1. AgCs<sub>2</sub>Se<sub>4</sub>Ta (space group #70), uniaxial strain ε = -1% along [010]: r²SCAN (remark: without LO-TO splitting) highest-frequency Γ mode without LO–TO splitting 283 cm-1
2. AsRuV (space group #216): PET-OMAD-S (machine-learned potential) (remark: without LO-TO splitting) highest-frequency Γ mode without LO–TO splitting 250 cm-1
3. W3MoS3Se5 (space group P3m1), at 1.5 GPa: r2SCAN+D3(BJ) (remark: without LO-TO splitting) highest-frequency Γ mode without LO–TO splitting 426 cm-1
4. RbBeAs (space group P-6m2): PET-OMAD-S (machine-learned potential) (remark: without LO-TO splitting) highest-frequency Γ mode without LO–TO splitting 527 cm-1
5. Ag4CuSi (space group P4/mmm): PET-OMat-S (machine-learned potential) (remark: without LO-TO splitting) highest-frequency Γ mode without LO–TO splitting 254 cm-1
6. L12 Ni3Fe (space group Pm-3m), +2.4% biaxial strain in the (001) plane: DFT-LDA (remark: without LO-TO splitting) highest-frequency Γ mode without LO–TO splitting 287 cm-1
7. TaVSi2As2 (space group P4mm): PET-OMAD-S (machine-learned potential) (remark: without LO-TO splitting) highest-frequency Γ mode without LO–TO splitting 448 cm-1
8. AuCu<sub>2</sub>Zn (space group #123): GGA-PBEsol (remark: without LO-TO splitting) highest-frequency Γ mode without LO–TO splitting 211 cm-1
9. MgSnZn2Te4 (space group C2/m), on the lattice of CdSnZn2Te4: GGA-PBEsol (remark: without LO-TO splitting) highest-frequency Γ mode without LO–TO splitting 205 cm-1
10. Bi<sub>2</sub>HfMgO<sub>6</sub> (space group #146): r²SCAN (remark: without LO-TO splitting) highest-frequency Γ mode without LO–TO splitting 696 cm-1
11. Cl<sub>3</sub>Sn (space group #12), external pressure of 8 GPa: HSE06+D3 (remark: doubtful: the cells may differ in a second way, such as a distortion that only some of them made, so their differences needn't come from the stated change; without LO-TO splitting) highest-frequency Γ mode without LO–TO splitting 393 cm-1
12. Ba<sub>4</sub>SeTe<sub>3</sub> (space group #47): r2SCAN+D4 (remark: without LO-TO splitting) highest-frequency Γ mode without LO–TO splitting 123 cm-1
13. MoPd (space group #51): r²SCAN (remark: without LO-TO splitting) highest-frequency Γ mode without LO–TO splitting 217 cm-1
14. B20 AlPt (space group #198): GGA-PBEsol (remark: without LO-TO splitting) highest-frequency Γ mode without LO–TO splitting 345 cm-1
15. InLiTe<sub>2</sub> (space group #164), uniaxial strain ε = +0.75% along [11-20]: HSE (remark: without LO-TO splitting) highest-frequency Γ mode without LO–TO splitting 241 cm-1
16. Fe2GaV (space group Fm-3m), -0.75% biaxial strain in the (001) plane: GGA-PBEsol (remark: without LO-TO splitting) highest-frequency Γ mode without LO–TO splitting 314 cm-1
17. BrCl<sub>3</sub>Sb<sub>4</sub>Se<sub>4</sub> (space group #156): MACE-MPA-0+D3(BJ) (machine-learned potential) (remark: without LO-TO splitting) highest-frequency Γ mode without LO–TO splitting 216 cm-1
18. Ge<sub>3</sub>Te<sub>4</sub> (space group #166): rVV10 (remark: without LO-TO splitting) highest-frequency Γ mode without LO–TO splitting 180 cm-1
19. Cs<sub>3</sub>KLi<sub>4</sub>O<sub>4</sub> (space group #1): r²SCAN (remark: without LO-TO splitting) highest-frequency Γ mode without LO–TO splitting 831 cm-1
20. Al<sub>2</sub>Au<sub>4</sub>BiSb<sub>2</sub>Sn<sub>3</sub> (space group #121), at the lattice parameters of Au<sub>4</sub>In<sub>2</sub>Sn<sub>3</sub>BiSb<sub>2</sub>: GGA-PBEsol (remark: without LO-TO splitting) highest-frequency Γ mode without LO–TO splitting 188 cm-1
21. LiRhS<sub>2</sub> (space group #164), applied [0001]–[1-100] shear of +4.5%: r2SCAN+D3(BJ) (remark: without LO-TO splitting) highest-frequency Γ mode without LO–TO splitting 353 cm-1
22. BaNiSn<sub>3</sub> (space group #107), (001) plane strained biaxially by +1%: GGA-PBEsol (remark: without LO-TO splitting) highest-frequency Γ mode without LO–TO splitting 203 cm-1
23. AgAlAuY (space group #216): HSE (remark: without LO-TO splitting) highest-frequency Γ mode without LO–TO splitting 198 cm-1
24. CaMg6Y (space group P-6m2): PET-OMat-S (machine-learned potential) (remark: without LO-TO splitting) highest-frequency Γ mode without LO–TO splitting 231 cm-1
25. BiCa<sub>2</sub>LaO<sub>6</sub> (space group #12), at the lattice parameters of Ca<sub>2</sub>LaNbO<sub>6</sub>: r2SCAN+D3(BJ)-ATM (remark: without LO-TO splitting) highest-frequency Γ mode without LO–TO splitting 699 cm-1
26. Al<sub>3</sub>Cu<sub>3</sub>S<sub>5</sub>Se (space group #157): r²SCAN (remark: without LO-TO splitting) highest-frequency Γ mode without LO–TO splitting 520 cm-1
27. GeNi<sub>2</sub>Ru<sub>2</sub>Si<sub>3</sub>Sr<sub>2</sub> (space group #5), (001) plane strained biaxially by -0.75%: r²SCAN (remark: without LO-TO splitting) highest-frequency Γ mode without LO–TO splitting 419 cm-1
28. AuGaNi<sub>2</sub> (space group #225): HSE (remark: without LO-TO splitting) highest-frequency Γ mode without LO–TO splitting 213 cm-1
29. Al<sub>3</sub>As<sub>4</sub>B<sub>3</sub>Sb<sub>2</sub> (space group #156), (0001) plane strained biaxially by -0.75%: SevenNet-l3i5+D3(BJ) (machine-learned potential) (remark: without LO-TO splitting) highest-frequency Γ mode without LO–TO splitting 713 cm-1
30. Sc2ZrIn (space group P4/mmm), +2% biaxial strain in the (001) plane: DFT-LDA (remark: without LO-TO splitting) highest-frequency Γ mode without LO–TO splitting 221 cm-1
31. ZnS (space group P42/mnm): r²SCAN (remark: without LO-TO splitting) highest-frequency Γ mode without LO–TO splitting 356 cm-1; vs measured: ZnS (F-43m): highest zone-centre phonon 276.9 cm⁻¹ (inelastic neutron scattering at room temperature)
32. HfMg<sub>2</sub>O<sub>4</sub> (space group #12): r2SCAN+D3(BJ) (remark: without LO-TO splitting) highest-frequency Γ mode without LO–TO splitting 743 cm-1